First-principles data

A-lanthanum oxide ((0001) biaxial strain, ε = -3%) was studied in PBE, where its computed VBM–CBM gap equals 3.8 eV. Experiment gives unstrained La2O3 (P-3m1) a band gap of 6.0 eV (approximate).
Within GFN1-xTB (tight binding), Mo4S7Se in Pm (remark: doubtful: it relaxed to a cell whose proportions differ from the given one's by over 8%) is found to have a computed VBM–CBM gap of 0.9 eV.
Within PBEsol, In2HfTaSi2 in P-3m1 is found to have a computed VBM–CBM gap of 0.0 eV.
Within PBE+D3(BJ), InAl2N3 in Immm is found to have a computed VBM–CBM gap of 2.3 eV.
t-hafnium oxide (ε = +1.6% along [100], all other strain components zero) was studied in B3LYP, where its computed VBM–CBM gap equals 6.5 eV. In experiments on HfO2 (phase not stated), the band gap is 6.0 eV (gate dielectric).
B3P2N in Cmc21 was studied in HSE06, where its computed VBM–CBM gap equals 1.6 eV.
Cd3HgS2Se2 in Pmm2 ((100) biaxial strain, ε = +0.75%) was studied in B3LYP, where its computed VBM–CBM gap equals 1.5 eV.
zinc-blende magnesium telluride was studied in GLLB-SC, where its computed VBM–CBM gap equals 4.5 eV. When it is measured, the band gap is 3.6 eV.
InGaS2 in P-6m2 was studied in GW (G0W0@PBEsol), where its computed VBM–CBM gap equals 1.9 eV.
PtSn4 in Ccce ((001) biaxial strain, ε = -1.2%) was studied in LDA, where its computed VBM–CBM gap equals 0.0 eV. Experimentally, unstrained PtSn4 (orthorhombic PtSn4 type, Ccce) has a band gap of 0 eV (metallic, no gap).
Within r2SCAN, AlTi2VO8 in I-4 is found to have a computed VBM–CBM gap of 1.8 eV.
Within WC, HfSnO4 in P-4m2 is found to have a computed VBM–CBM gap of 1.9 eV.